Simulation summary

crystal & symmetry & case & experimental value & method & remark & result \\
\hline
stannite-type Cu$_2$CdSnTe$_4$ & - & under uniaxial strain of +1.6% in the [001] direction & - & PBEsol & - & E$_{strained}$ − E$_{unstrained}$ 0.840 meV per atom; stress along the uniaxial loading direction (positive for tension) 0.583 GPa \\
vanadium disulfide & No. 160 & under uniaxial strain of -3.6% in the [1$\bar{1}$00] direction & - & LDA & - & net magnetic moment μ 0.00 μB per atom \\
Cs$_3$SO$_4$F & No. 215 & - & - & vdW-DF2 & - & lowest optical phonon frequency at Γ (imaginary shown as negative) -32.73 1/cm \\
In3GaAlP5 & R3m & - & - & r2SCAN & without LO-TO splitting & highest optical phonon frequency at Γ 446 1/cm \\
Ti$_3$Si$_5$ & No. 189 & - & - & PBEsol & - & intrinsic resistivity at 300 K 77.9 μΩ cm \\
Zr$_4$CuZn & No. 123 & in the unit cell of Ti$_4$CuZn & - & HSE06 & without LO-TO splitting & highest optical phonon frequency at Γ 273 1/cm \\
ordered AlP$_{0.25}$As$_{0.25}$Sb$_{0.5}$ & No. 160 & - & - & HSE06 & - & calculated E$_g$ (direct) 1.189 eV \\
NiCu$_2$Sn & No. 123 & - & NiCu2Sn (Fm-3m): volume 13.26 Å³/atom (diffraction) & r2SCAN & - & cell volume per atom 13.5 Å³/atom \\
Ca2H2BrI & P4mm & - & - & PET-MAD-S 1.6+D3(BJ) (machine-learned potential) & - & compression modulus 31 GPa \\
SnHfSi2O8 & Cmm2 & on the lattice of SnGeSi2O8 & - & RS-DDH & - & calculated E$_{gap}$ 6.12 eV \\
Sc2Ru3Sn & Cmmm & - & - & HSE06 & - & heat of formation -0.69 eV atom⁻¹ \\
ScIn3O4Cl2Br2 & Fmm2 & - & - & r²SCAN+D3(BJ) & - & crystal density 4.691 g/cm³; mean nearest-neighbour distance 2.264 angstrom; lattice parameter a 7.146 angstrom; b 8.057 angstrom; cell parameter along the c axis 16.82 angstrom; Sc–neighbour distance averaged over the 4 closest atoms 2.104 angstrom \\
rocksalt cadmium sulfide & No. 225 & ε$_{biax}$ = +1% in the (110) plane & unstrained CdS (F-43m): volume 24.81 Å³/atom (diffraction) & PBEsol & - & cell volume per atom 20.0 Å³/atom \\
La$_2$AlSi$_2$ & No. 71 & - & - & AM05 & - & cell volume per atom 22.6 Å³/atom \\
Sr$_2$Fe$_2$OSe$_2$F$_2$ & No. 139 & at a pressure of 8 GPa & - & MACE-MPA-0 (machine-learned potential) & without LO-TO splitting & highest optical phonon frequency at Γ 478 1/cm \\
chromium aluminum carbide & No. 12 & - & Cr2AlC (MAX phase): band gap 0 eV (metallic, no gap) & PBEsol & - & calculated E$_{gap}$ 0.00 eV \\
Lu$_3$InC$_6$N$_{12}$ & No. 146 & - & - & PBEsol & - & cell volume per atom 14.9 Å³/atom \\
CaYB2O6 & R-3 & - & - & HSE06 & - & heat of formation -2.75 eV atom⁻¹ \\
copper aluminum ditelluride & No. 160 & under uniaxial strain of +1.5% in the [1$\bar{1}$00] direction & unstrained CuAlTe2 (chalcopyrite, I-42d): density 5.5 g/cm³ & r2SCAN & - & lattice parameter a 4.325 angstrom; cell parameter along the c axis 20.75 angstrom; crystal density 5.181 g/cm³; mean nearest-neighbour distance 2.573 angstrom; d$_{min}$(Cu–first shell) 2.545 angstrom; distance from Cu to its farthest first-shell neighbor 2.677 angstrom \\
Ta$_2$W$_5$ & No. 139 & - & - & HSE06 & - & cell volume per atom 16.3 Å³/atom \\
Ba$_2$Ca$_4$HfO$_8$ & No. 139 & - & - & MACE-MPA-0 (machine-learned potential) & - & heat of formation -2.98 eV atom⁻¹ \\
ordered Mg$_{0.5}$Zn$_{0.5}$S & No. 26 & - & - & r²SCAN+D3(BJ)-ATM & - & cell volume per atom 20.9 Å³/atom \\
SrIr$_2$O$_6$ & No. 162 & - & - & r2SCAN & - & net magnetic moment μ 0.23 μB per atom \\
ordered Rb$_2$S$_{0.5}$Se$_{0.5}$ & No. 123 & - & - & LAK & - & cell volume per atom 41.3 Å³/atom \\
RbTlPdF$_3$Br & No. 6 & ε$_{biax}$ = +2% in the (001) plane & - & r2SCAN & - & cell volume per atom 22.9 Å³/atom \\
ScZrSnN & No. 186 & - & - & r2SCAN & - & heat of formation -1.34 eV atom⁻¹ \\
MgScIrSn & No. 216 & - & - & revPBE0 & - & calculated E$_{gap}$ 1.73 eV \\
ordered Cd$_{0.6}$Zn$_{0.4}$Te & No. 119 & - & - & PBEsol & - & heat of formation -0.38 eV atom⁻¹ \\
InVO4 & Cmcm & - & a = 5.733, b = 8.501, c = 6.559 Å (powder XRD, on the paper's own axes); InVO4 (phase not stated): density 4.61 g/cm³ (crystalline phase) & r2SCAN & - & lattice parameter a 5.745 angstrom; b 8.523 angstrom; cell parameter along the c axis 6.645 angstrom; crystal density 4.691 g/cm³; mean nearest-neighbour distance 1.776 angstrom; d$_{min}$(O–first shell) 1.659 angstrom \\
SrPdZnAl2 & I4mm & - & - & PBEsol & - & elastic stiffness constant C$_{33}$ 108.1 GPa; elastic stiffness constant C$_{44}$ 41.20 GPa; Poisson's ratio (Voigt–Reuss–Hill average) 0.303; longitudinal sound velocity v$_l$ (polycrystalline) 4.662 km s⁻¹; polycrystalline transverse sound velocity 2.479 km s⁻¹; Θ$_D$ (elastic) 304.1 K \\
Cd3Mg2S4Te & R3m & - & - & PET-MAD-S 1.6 (machine-learned potential) & - & Voigt–Reuss–Hill shear modulus 16.86 GPa; Young's modulus (Voigt–Reuss–Hill average) 45.78 GPa; elastic stiffness constant C$_{11}$ 81.01 GPa; elastic stiffness constant C$_{12}$ 41.76 GPa; elastic stiffness constant C$_{13}$ 36.71 GPa; elastic stiffness constant C$_{33}$ 88.86 GPa \\
Hf$_2$ZrSe$_2$Te$_4$ & No. 156 & - & - & LDA & - & cell volume per atom 26.3 Å³/atom \\